rhombohedral Ba$_{2}$TlNbO$_{6}$ in R$\bar{3}$, rhombohedral by MACE-MPA-0 (machine-learned potential) → cell volume per atom 15.7 Å3/atom
rhombohedral In$_{4}$Al$_{3}$P$_{6}$As in R3m, rhombohedral by PET-OMat-S (machine-learned potential) → cell volume per atom 24.3 Å3/atom
tetragonal ScZrRuIn in P4mm, tetragonal by SCAN → cell volume per atom 19.3 Å3/atom
monoclinic MgCd$_{2}$Te$_{3}$ in Cm, monoclinic, Imm2 ordered phase by hybrid DFT (HSE06) → cell volume per atom 34.8 Å3/atom
rhombohedral PbAs$_{2}$S$_{4}$ in R$\bar{3}$m, rhombohedral by rev-vdW-DF2 → cell volume per atom 21.9 Å3/atom [experiment: PbAs2S4 (Pnma): volume 23.16 Å³/atom (diffraction)]
tetragonal silver gallium selenide in P4$_{2}$/m, tetragonal by OFR2 → cell volume per atom 29.6 Å3/atom [experiment: AgGaSe2 (I-42d): volume 24.26 Å³/atom (diffraction)]
InGaPAs in Cm, +3% uniaxial strain along [001] by MACE-MPA-0 (machine-learned potential) → cell volume per atom 25.5 Å3/atom
cubic MgSn$_{3}$N$_{4}$ in Pm$\bar{3}$m, cubic by vdW-DF-cx → cell volume per atom 13.2 Å3/atom
alpha-molybdenum monoboride by r²SCAN+SOC → cell volume per atom 10.3 Å3/atom [experiment: volume 10.23 Å³/atom (diffraction)]
rhombohedral silver bismuth telluride in R$\bar{3}$m, rhombohedral, starting from the R$\bar{3}$m structure by PET-OMAD-S (machine-learned potential) → cell volume per atom 28.2 Å3/atom [experiment: AgBiTe2 (P-3m1): volume 29.89 Å³/atom (diffraction)]
orthorhombic Sr$_{2}$CaMgCl$_{8}$ in Cmmm, orthorhombic by DFT (r2SCAN) → cell volume per atom 29.1 Å3/atom
tetragonal CoAl$_{2}$ in I4/mmm, tetragonal by MACE-MPA-0 (machine-learned potential) → cell volume per atom 12.6 Å3/atom